LDA predicts that CdSeTe4Zn4 (space group #44) has a volume of 27.3 Å³ per atom. r2SCAN gives BLaRu2Si2 (space group #123) a volume of 15.6 Å³ per atom. PBEsol predicts that In3Pt2 (space group #12) has a volume of 19.8 Å³ per atom. MACE-MPA-0 (machine-learned potential) gives AsIn3NSb (space group #156) (+1% uniaxial strain along [1-100]) a volume of 26.7 Å³ per atom. SevenNet-0 (machine-learned potential) gives Mg3Ir2Ag (space group P4/mmm) a volume of 16.2 Å³ per atom. SevenNet-0 (machine-learned potential) predicts that CsNCO (space group R3m) has a volume of 27.1 Å³ per atom. r²SCAN-L gives MoRhAg (space group Imm2) a volume of 15.5 Å³ per atom. r2SCAN predicts that Pb4CdSTe4 (space group R-3m) (+0.8% biaxial strain in the (0001) plane) has a volume of 31.9 Å³ per atom. PET-OMat-S (machine-learned potential) gives AlCu4Sc (space group #216) a volume of 14.0 Å³ per atom. PET-OMat-S (machine-learned potential) predicts that Ga2SeTeS (space group Cc) has a volume of 27.4 Å³ per atom. PBEsol gives ZrSiO4 (zirconium orthosilicate) (space group #125) a volume of 9.7 Å³ per atom. In experiments on ZrSiO4 (I41/amd), the volume is 10.97 Å³/atom (diffraction). PBEsol gives ordered Sc0.5Al0.5N (space group #115) (at 1.5 GPa) a volume of 12.2 Å³ per atom. LDA gives TiSe2 (titanium diselenide) (space group #186) (+0.8% biaxial strain in the (0001) plane) a volume of 20.4 Å³ per atom. In experiments on unstrained TiSe2 (P-3m1), the volume is 21.80 Å³/atom (diffraction). r²SCAN+rVV10 predicts that tetragonal BaPbO3 (space group I4/mcm) (-1% biaxial strain in the (100) plane) has a volume of 15.4 Å³ per atom. When unstrained BaPbO3 (C2/m) is measured, the volume is 15.47 Å³/atom (diffraction). BEEF-vdW gives Cd2HgMgTe4 (space group #6) a volume of 36.9 Å³ per atom. LAK predicts that GeSi3 (space group I-42d) has a volume of 21.2 Å³ per atom.